L21 YbAu₂In, (111) biaxial strain, ε_∥ = +1.5%, ε_⊥ = 0
functional: DFT (PBEsol)
density of states within about 0.2 eV of the Fermi level: 0.375 states/eV per atom
mean Fermi velocity: 9.890 10⁵ m/s
energy relative to the unstrained cell: 5.271 meV/atom
mean in-plane stress, positive in tension: 2.732 GPa

tin zinc selenide Sn₂ZnSe₃ (I4/mmm)
functional: rev-vdW-DF2
density: 5.927 g/cm³
mean distance to the nearest neighbour: 2.655 Å
lattice constant a: 4.195 Å
lattice constant c: 17.19 Å
mean distance from the Sn site to its 6 nearest neighbours: 2.993 Å

trigonal K₁.₅Na₀.₅CrO₄, uniaxial strain ε = -1% along [0001]
functional: DFT (PBE)
volume: 16.6 Å³/atom
experimental value: unstrained K1.5Na0.5CrO4 (P-3m1): volume 15.96 Å³/atom (diffraction)

HfWO5 (Pmn21)
functional: PET-OMAD-S (machine-learned potential)
volume: 14.1 Å³/atom

hafnium monosilicide (Cmmm), relaxed from orthorhombic Amm2
functional: DFT-LDA
calculated band gap: 0.00 eV

IrPt2NiSi2 (R-3m), at 8 GPa
functional: r²SCAN+rVV10
density of states within about 0.2 eV of the Fermi level: 0.610 states/eV per atom

TiVO4 (Cmmm)
functional: MACE-MPA-0 (machine-learned potential)
volume: 10.6 Å³/atom

ZrSi₃Ge₄ (Pm)
functional: PET-MAD-S 1.6 (machine-learned potential)
formation energy: 0.05 eV/atom

copper cobalt phosphide CuCoP (P-62m)
functional: SevenNet-l3i5 (machine-learned potential)
remark: doubtful: it relaxed to a cell whose proportions differ from the given one's by over 8%
lowest optical phonon at the zone centre (negative if imaginary): -146.4 cm⁻¹

NiAs-type chromium(II) telluride, +1.2% biaxial strain parallel to (11-20)
functional: BLYP
density of states within about 0.2 eV of the Fermi level: 0.735 states/eV per atom
spin polarisation near the Fermi level: 35.48 %
largest spin moment on one atom: 3.315 μB
experimental value: unstrained CrTe (NiAs type, P63/mmc): ordered moment 2.45 μB (for Cr)

Sc5In2N7 (Immm), -0.8% uniaxial strain along [100]
functional: DFT (PBEsol)
longest distance from Sc to its first shell of neighbours: 2.273 Å
mean transverse strain: 0.171 %

lanthanum indium sulfide LaInS₃ (P3m1)
functional: PET-OMat-S (machine-learned potential)
remark: without LO-TO splitting
highest zone-center phonon: 266 cm-1

Cd6Se5Te (Cm), +0.8% biaxial strain in the (100) plane
functional: DFT-LDA
energy relative to the unstrained cell: 0.699 meV/atom
mean in-plane stress, positive in tension: 0.585 GPa

ordered MgZr₀.₅Ti₀.₅O₃ (P4/mmm)
functional: SevenNet-0 (machine-learned potential)
shear modulus (Hill average): 58.95 GPa
Young's modulus (Hill average): 159.0 GPa
elastic constant C11: 253.0 GPa
elastic constant C12: 174.9 GPa
elastic constant C13: 100.9 GPa
elastic constant C33: 313.6 GPa

cadmium tin oxide CdSnO₂ (P4/nmm)
functional: rev-vdW-DF2
volume: 16.4 Å³/atom

tetragonal tungsten monoboride
functional: SevenNet-0 (machine-learned potential)
volume: 10.6 Å³/atom
experimental value: volume 10.27 Å³/atom (diffraction)